| Compound | Symmetry | System | Functional | Remark | Result | experiment |
|---|---|---|---|---|---|---|
| LaCu2In | Fm-3m | -4.5% uniaxial strain along [111] | DFT-LDA | - | cell volume per atom 18.6 Å³/atom | unstrained LaCu2In (Fm-3m): volume = 20.04 Å³/atom (diffraction) |
| LiMg | P-6m2 | - | DFT (PBE) | - | a-axis length 3.114 Å; unit cell dimension c 5.066 Å; ρ 1.220 g/cm^3; mean nearest-neighbour (NN) spacing 3.106 Å; smallest first-neighbour distance of lithium 3.106 Å; largest Li–ligand distance in the first coordination shell 3.114 Å | - |
| Ag | Fm-3m | - | PET-OMAD-S (machine-learned potential) | - | bulk elastic modulus 112 GPa | bulk modulus = 101 GPa (fcc, 298 K) |
| rorisite (CaFCl) | P4/nmm | +3.6% biaxial strain in the (100) plane, other dimensions held | PBE0@PBE | - | theoretical band gap 7.83 eV | - |
| AlN | P-6m2 | - | DFT-LDA | - | E − EWZ 783.7 meV per atom | - |
| 2H-SiC | P6_3mc | - | GFN1-xTB (tight binding) | - | cell volume per atom 11.3 Å³/atom | volume = 10.34 Å³/atom (diffraction) |
| LiSbBr4 | R-3m | - | PET-MAD-S 1.6+D3(BJ) (machine-learned potential) | - | ΔEf -0.87 eV/atom | - |
| ScB5N6 | Amm2 | - | r2SCAN+rVV10 | doubtful | direction-averaged hole mass mh (harmonic mean) 1.268 m0 | - |
| GaAlAsSb | R3m | +2% biaxial strain in the (0001) plane | PBE+D3(BJ) | - | lowest zone-centre optic mode frequency (negative when imaginary) 53.18 cm⁻¹ | - |
| Cd4TeS3 | P-43m | +2.4% uniaxial strain along [111], other dimensions held | DFT (PBEsol) | without LO-TO splitting | highest optical phonon frequency at Γ 257 cm⁻¹ | - |
| HfNb3Si4 | Pmmn | - | DFT (PBEsol) | - | cell volume per atom 15.9 Å³/atom | - |
| TiTaCo2Si2 | Pmn21 | +0.5% uniaxial strain along [001] | DFT (PBEsol) | - | largest Ti–ligand distance in the first coordination shell 2.865 Å; avg. transverse strain εT -0.150 % | - |